Benchmark for C6H4O4N2 (P21/c)

### Volume
| source | value | notes |
|---|---|---|
| r2SCAN+D4 | 10.2 Å³/atom | calculated |
| DFT (LDA) | 9.457 Å³/atom | calculated |
| r2SCAN+D3(BJ) | 9.967 Å³/atom | calculated |
| rVV10 | 9.987 Å³/atom | calculated |
| PET-OMAD-S+D3(BJ) (machine-learned potential) | 10.13 Å³/atom | calculated |
| HSE06+D3 | 10.38 Å³/atom | calculated |
| r2SCAN+rVV10 | 9.94 Å³/atom | calculated |
| expt. | 10.42 Å³/atom | diffraction |
| expt. | 10.37 Å³/atom | 90 K, diffraction |

### Formation energy
| source | value | notes |
|---|---|---|
| r2SCAN+rVV10 | -0.101 eV/atom | calculated |
| expt. | -38.01 kJ/mol, or -0.02462 eV/atom | formation enthalpy, combustion calorimetry |